PET-OMat-S (machine-learned potential) gives chalcopyrite AgGaS2 (I-42d) (+1% biaxial strain in the (001) plane) a V/N of 22.2 A^3/atom. Experimentally, unstrained AgGaS2 (I-42d) has a volume of 21.30 Å³/atom (diffraction).
PBEsol gives CaAlMn2Bi4 (Pmm2) (on the lattice of CaMgMn2Bi4) a mean distance to the closest neighbouring atom of 2.890 Å.
PBEsol predicts that VMoC2 (R-3m) has a formation enthalpy of -0.24 eV atom⁻¹.
PBEsol gives VHfCN (P4/mmm) a lowest optical phonon frequency at Γ (imaginary shown as negative) of 104.5 1/cm.